| crystal | symmetry | system | functional | remark | average volume per atom [Å^3/atom] | measured |
|---|---|---|---|---|---|---|
| Nb3Co2Cu2 | I4/mmm | at 3 GPa | DFT (r2SCAN) | - | 14 | - |
| In6TeSe2S3 | P3m1 | - | rev-vdW-DF2 | - | 29 | - |
| cubic TiCo4Pt | F-43m | -1% biaxial strain in the (111) plane | r2SCAN+rVV10 | doubtful | 12 | - |
| LiNbO3-type zinc metastannate | R3c | +0.75% biaxial strain in the (11-20) plane | hybrid DFT (HSE06) | - | 11 | - |
| orthorhombic NiCuAl | Imma | at 6 GPa | DFT (r2SCAN) | - | 12 | - |
| gamma-tellurium dioxide | - | -2% uniaxial strain along [001] | DFT (r2SCAN) | - | 16 | unstrained TeO2 (P212121): volume = 15.23 Å³/atom (diffraction) |
| tetragonal ZrCo2Ge3 | I4/mmm | -2% biaxial strain in the (001) plane | DFT-PBEsol | - | 15 | - |
| monoclinic Ag2ZnSiSSe3 | Cm | +1.2% biaxial strain in the (001) plane | DFT-PBEsol | - | 23 | - |
| orthorhombic Sc2Cu2Al2InSn | Cmmm | - | DFT-PBEsol | - | 17 | - |
| rhombohedral ScSiO | R-3m | - | DFT (r2SCAN) | - | 15 | - |
| tetragonal TaVSi2As2 | P4mm | +2.4% biaxial strain in the (110) plane | DFT (r2SCAN) | - | 16 | - |
| trigonal Hg3STe2 | P3m1 | - | Stillinger-Weber (force field) | - | 31 | - |